First-principles data

At the r2SCAN meta-GGA level, MgCu2Sn [P63/mmc] shows a K_0 of 89 GPa.
At the r2SCAN meta-GGA level, CdZnGe2As4 [#82] shows a K_0 of 65 GPa.
At the r2SCAN meta-GGA level, Pd6PH2 [#17] shows a K_0 of 169 GPa.
At the r²SCAN+D4 level, NbW2B3 [#63] shows a K_0 of 336 GPa.
Experiment gives NdN (Fm-3m) a bulk modulus of 146 GPa (high-pressure powder X-ray diffraction). According to r2SCAN meta-GGA, NdN [#186] has a K_0 of 112 GPa.
At the r2SCAN meta-GGA level, CeHf3Zr4O16 [#119] shows a K_0 of 191 GPa.
At the r²SCAN+rVV10 level, CsBa2I5 [P21/c] shows a K_0 of 17 GPa.
At the r2SCAN meta-GGA level, MgCu3 [#194] shows a K_0 of 108 GPa.
At the r2SCAN meta-GGA level, BaCaAlTaO6 [F-43m] shows a K_0 of 177 GPa.
At the r2SCAN meta-GGA level, K3TaNb2O6(BO3)2 [#8] shows a K_0 of 140 GPa.
According to r2SCAN meta-GGA, CsScP2Se6 [#149] has a K_0 of 18 GPa.
According to r2SCAN meta-GGA, Be2Hf7O16 [Fm-3m] has a K_0 of 196 GPa.
As measured, BeB2 (phase not stated) has a bulk modulus of 163 GPa (ceramic, contains small amount of Be2B, density 2.25 g/cm3). At the r2SCAN meta-GGA level, BeB2 [#186] shows a K_0 of 171 GPa.
According to r2SCAN meta-GGA, BaNiF6 [#166] has a K_0 of 59 GPa.
At the r²SCAN+rVV10 level, MoB2S4 [#187] shows a K_0 of 60 GPa.
According to r²SCAN+rVV10, Lu2PoS2 [Immm] has a K_0 of 52 GPa.
According to r2SCAN meta-GGA, Ti5CuBi3 [#193] has a K_0 of 113 GPa.
At the r2SCAN meta-GGA level, Zr6TaSbO17 [#46] shows a K_0 of 220 GPa.
In experiments on Mg3Bi2 (trigonal CaAl2Si2-type, P-3m1), the bulk modulus is 37 GPa (300 K, equation of state fit to powder XRD). According to r2SCAN meta-GGA, Mg3Bi2 [#206] has a K_0 of 36 GPa.
At the r²SCAN+rVV10 level, Y3Se4 [#221] shows a K_0 of 76 GPa.
At the r2SCAN meta-GGA level, CoSbSe [#29] shows a K_0 of 111 GPa.
According to r²SCAN+U, TiVO3 [R3c] has a K_0 of 195 GPa.
At the r2SCAN meta-GGA level, YI3 [#167] shows a K_0 of 16 GPa.
According to r2SCAN meta-GGA, LuSb3O6 [#7] has a K_0 of 39 GPa.
At the r²SCAN+rVV10 level, Cu2CdP8 [#14] shows a K_0 of 82 GPa.
According to r2SCAN meta-GGA, MnAg3 [P4/mmm] has a K_0 of 100 GPa.
According to r²SCAN+rVV10, SnGeS2 [#11] has a K_0 of 32 GPa.
At the r2SCAN meta-GGA level, ZnGa12O19 [#148] shows a K_0 of 189 GPa.
At the r2SCAN meta-GGA level, Gd2HfO5 [#63] shows a K_0 of 148 GPa.
At the r²SCAN+U level, MgCo2MnO6 [R3] shows a K_0 of 214 GPa.
At the r2SCAN meta-GGA level, RbB2PO6 [#33] shows a K_0 of 31 GPa.
At the r²SCAN+rVV10 level, Ag2SiTe2Se [#36] shows a K_0 of 49 GPa.